{"formula": "Ti₄CN₃", "sg": "Cmmm, #65", "case": "+2% equibiaxial strain in (001)", "xc": "DFT (PBEsol)", "density of states within about 0.2 eV of the Fermi energy [states/eV per atom]": 0.359, "strain energy [meV/atom]": 13.79, "average in-plane stress (tensile positive) [GPa]": 11.54}
{"formula": "FePt", "sg": "Pm3̄m, #221", "case": "constrained to the FeCo lattice", "experimental value": "unstrained FePt (P4/mmm): ordered moment = 2.8 μB (for Fe)", "xc": "DFT (PBEsol)", "density of states within about 0.2 eV of the Fermi energy [states/eV per atom]": 1.364, "⟨vF⟩ [10⁵ m/s]": 3.715, "degree of spin polarisation around EF [%]": -43.74, "maximum site-projected spin moment [μB]": 2.424}